Simulation summary

Sm substituting for Y in YScGa [P4/nmm] (1 in 8) was studied in DFT (PBEsol) (remark: doubtful: the cells may be in different spin or electronic states, so their differences needn't come from the stated change), where its mean density of states in a window of roughly ±0.4 eV centred on EF equals 1.410 states/eV per atom and its net spin magnetisation per cell equals 12.94 Bohr magnetons.
Within PBEsol+DMFT, a zinc dopant on an indium site in D019 Ti3In [P63/mmc] (1-in-6 replacement) is found to have a largest persistent d-electron local moment in the paramagnet of 0.272 Bohr magnetons and a largest instantaneous d-shell magnetic moment of 1.701 Bohr magnetons.
GaAl3BAs5 [Imm2] was studied in HSE12s, where its calculated direct band gap equals 1.430 eV.
Within DFT (PBEsol), HfTiCu(110) surface [I4mm] (8.6 Å thick film) is found to have a work function Φ of 4.05 eV.
Within hybrid DFT (HSE06), the (100) surface of CaHfS3 [Pnma] (13.9 Å film) is found to have an E_vac − E_VBM of 6.78 eV.
Within DFT (r2SCAN), CoCu3Al4(110) surface [P4/mmm] (4.1 Å thick film) (remark: doubtful) is found to have a near-EF spin polarization of -23.82 %.
A neutral platinum vacancy (site 2 of 3) in Ca2Pt4Zn3Ga [P-4m2] (30-atom host supercell) was studied in r2SCAN+SOC, where its mean density of states in a window of roughly ±0.4 eV centred on EF equals 0.341 states/eV per atom.
A neutral manganese vacancy in a sheet of CrMnSe4 (36-atom host supercell) was studied in DFT (LDA), where its mean density of states in a window of roughly ±0.4 eV centred on EF equals 0.644 states/eV per atom, its near-EF spin polarization equals 48.04 %, its net spin magnetisation per cell equals 24.52 Bohr magnetons and its maximum site-projected spin moment equals 2.783 Bohr magnetons.
The (100) surface of CsTiSeS2 [P-1] (21.5 Å film) was studied in GAM, where its calculated direct band gap equals 0.901 eV.
Hf3C [P6322] was studied in SevenNet-l3i5 (machine-learned potential), where its elastic constant C44 equals 44.40 GPa, its VRH Poisson's ratio equals 0.337, its speed of sound (longitudinal, polycrystalline) equals 3.550 km s⁻¹, its speed of sound (shear waves, polycrystal) equals 1.759 km s⁻¹ and its θD from elastic constants equals 224.4 K.
Experiment gives bulk SrBiO2Cl (Cmcm) a band gap of 3.5 eV (powder). Within DFT (LDA), SrBiO2Cl(010) surface [P21/m] (8.4 Å thick film) is found to have a calculated VBM–CBM gap of 3.25 eV.
Within DFT (PBEsol), CrMnAl(100) surface [I4mm] (7.1 Å thick film) (remark: doubtful) is found to have a work function Φ of 3.95 eV.